First-principles data

r2SCAN+U+rVV10 predicts that Cr₂VO₆ (space group #136) has a maximum on-site magnetic moment of 2.08 μB, a spontaneous magnetization of 0.68 T, an absolute value of the spin polarization at E_F of 100 % and an energy change from FM to the most stable non-FM ordering of 45.5 meV per magnetic atom.
r2SCANh gives nickel orthotellurate (space group #148) a maximum on-site magnetic moment of 1.71 μB, a spontaneous magnetization of 0.00 T and an energy change from FM to the most stable non-FM ordering of -5 meV per magnetic atom. As measured, Ni3TeO6 (R3) has an ordered moment of 2.03 μB (for Ni, neutron powder diffraction).
r2SCAN+U predicts that Ba4MnO5 (space group Immm) (remark: the magnetic order is undecided) has a maximum on-site magnetic moment of 3.29 μB, a spontaneous magnetization of 0.22 T, an absolute value of the spin polarization at E_F of 23 % and an energy change from FM to the most stable non-FM ordering of 0.0 meV per magnetic atom.
DFT (r2SCAN) predicts that cuprous ferrite (space group #33) has a maximum on-site magnetic moment of 3.47 μB, a spontaneous magnetization of 0.00 T and an energy change from FM to the most stable non-FM ordering of -282 meV per magnetic atom. In experiments on CuFeO2 (delafosite, R-3m), the ordered moment is 4.4 μB (for Fe). In experiments on CuFeO2 (delafossite, rhombohedral, R-3m), the saturation moment per atom is 1.25 μB (powder, in a saturating field, 8 K, pulsed-field magnetization).
r2SCAN+U gives Mn₂OCl₂ (space group #139) a maximum on-site magnetic moment of 4.08 μB, a spontaneous magnetization of 0.00 T and an energy change from FM to the most stable non-FM ordering of -101 meV per magnetic atom.
DFT (r2SCAN) gives EuTh₂MgP₄ (space group #166) (remark: the magnetic order is undecided) a maximum on-site magnetic moment of 6.68 μB, a spontaneous magnetization of 0.00 T, an absolute value of the spin polarization at E_F of 0.0 % and an energy change from FM to the most stable non-FM ordering of -2 meV per magnetic atom.
DFT (r2SCAN) predicts that Mn₁₀Ir₁₆P₃ (space group #139) has a maximum on-site magnetic moment of 3.49 μB, a spontaneous magnetization of 0.00 T, an absolute value of the spin polarization at E_F of 0.0 % and an energy change from FM to the most stable non-FM ordering of -321 meV per magnetic atom.
r2SCAN+rVV10 predicts that RuReCl₆ (space group #58) has a maximum on-site magnetic moment of 1.58 μB, a spontaneous magnetization of 0.00 T and an energy change from FM to the most stable non-FM ordering of -109 meV per magnetic atom.
r2SCAN+U+rVV10 predicts that LiNiO2 (space group C2/m) has a maximum on-site magnetic moment of 1.19 μB, a spontaneous magnetization of 0.36 T, an absolute value of the spin polarization at E_F of 100 % and an energy change from FM to the most stable non-FM ordering of 12 meV per magnetic atom.
r2SCAN+U gives V₂B₂O₅ (space group #2) a maximum on-site magnetic moment of 2.26 μB, a spontaneous magnetization of 0.00 T and an energy change from FM to the most stable non-FM ordering of -65 meV per magnetic atom.
DFT (r2SCAN) gives KCr3S5 (space group P21/m) a maximum on-site magnetic moment of 2.75 μB, a spontaneous magnetization of 0.20 T and an energy change from FM to the most stable non-FM ordering of -8 meV per magnetic atom.
DFT (r2SCAN) gives Li₂Mn₃B₂O₇ (space group #9) a maximum on-site magnetic moment of 3.93 μB, a spontaneous magnetization of 0.00 T and an energy change from FM to the most stable non-FM ordering of -159 meV per magnetic atom.
DFT (r2SCAN) gives MnPt₁₅Al₄ (space group #65) (remark: the magnetic order is undecided) a maximum on-site magnetic moment of 4.13 μB, a spontaneous magnetization of 0.00 T, an absolute value of the spin polarization at E_F of 0.0 % and an energy change from FM to the most stable non-FM ordering of -2 meV per magnetic atom.
DFT (r2SCAN) gives Ti₃Cu₄Si₄ (space group #71) a maximum on-site magnetic moment of 0.43 μB, a spontaneous magnetization of 0.10 T, an absolute value of the spin polarization at E_F of 1 % and an energy change from FM to the most stable non-FM ordering of 7 meV per magnetic atom.
DFT (r2SCAN) predicts that Cr₅O₈ (space group #166) has a maximum on-site magnetic moment of 2.41 μB, a spontaneous magnetization of 0.17 T, an absolute value of the spin polarization at E_F of 100 % and an energy change from FM to the most stable non-FM ordering of -76 meV per magnetic atom.
r2SCAN+U gives La2MnO4 (space group I4/mmm) (remark: the magnetic order is undecided) a maximum on-site magnetic moment of 3.86 μB, a spontaneous magnetization of 0.00 T, an absolute value of the spin polarization at E_F of 0.0 % and an energy change from FM to the most stable non-FM ordering of -1 meV per magnetic atom.
r2SCAN+rVV10 gives YCo3Ni2 (space group P6/mmm) a maximum on-site magnetic moment of 1.86 μB, a spontaneous magnetization of 0.83 T, an absolute value of the spin polarization at E_F of 70 % and an energy change from FM to the most stable non-FM ordering of 42 meV per magnetic atom.
DFT-PBE predicts that Mn4Co4NiSn (space group R3m) has a maximum on-site magnetic moment of 3.16 μB, a spontaneous magnetization of 1.67 T, an absolute value of the spin polarization at E_F of 100 % and an energy change from FM to the most stable non-FM ordering of 74 meV per magnetic atom.
r2SCAN+U predicts that SrCaMn₂O₆ (space group #121) has a maximum on-site magnetic moment of 2.52 μB, a spontaneous magnetization of 0.00 T and an energy change from FM to the most stable non-FM ordering of -43 meV per magnetic atom.
DFT (r2SCAN) gives cementite-type Cr₃C a maximum on-site magnetic moment of 1.24 μB, a spontaneous magnetization of 0.01 T, an absolute value of the spin polarization at E_F of 15 % and an energy change from FM to the most stable non-FM ordering of -9 meV per magnetic atom.
DFT (r2SCAN) gives CsTc₂As₂ (space group #139) (remark: the magnetic order is undecided) a maximum on-site magnetic moment of 0.53 μB, a spontaneous magnetization of 0.11 T, an absolute value of the spin polarization at E_F of 3 % and an energy change from FM to the most stable non-FM ordering of 0.0 meV per magnetic atom.
DFT-PBE predicts that K₂MnCrSe₄ (space group #82) has a maximum on-site magnetic moment of 3.87 μB, a spontaneous magnetization of 0.34 T, an absolute value of the spin polarization at E_F of 100 % and an energy change from FM to the most stable non-FM ordering of 9 meV per magnetic atom.
DFT-PBE gives double perovskite La₂NiPtO₆ a maximum on-site magnetic moment of 1.44 μB, a spontaneous magnetization of 0.18 T and an energy change from FM to the most stable non-FM ordering of 1 meV per magnetic atom.
DFT (r2SCAN) predicts that MnFe4Co2 (space group R-3m) has a maximum on-site magnetic moment of 3.29 μB, a spontaneous magnetization of 2.49 T, an absolute value of the spin polarization at E_F of 52 % and an energy change from FM to the most stable non-FM ordering of 128.1 meV per magnetic atom.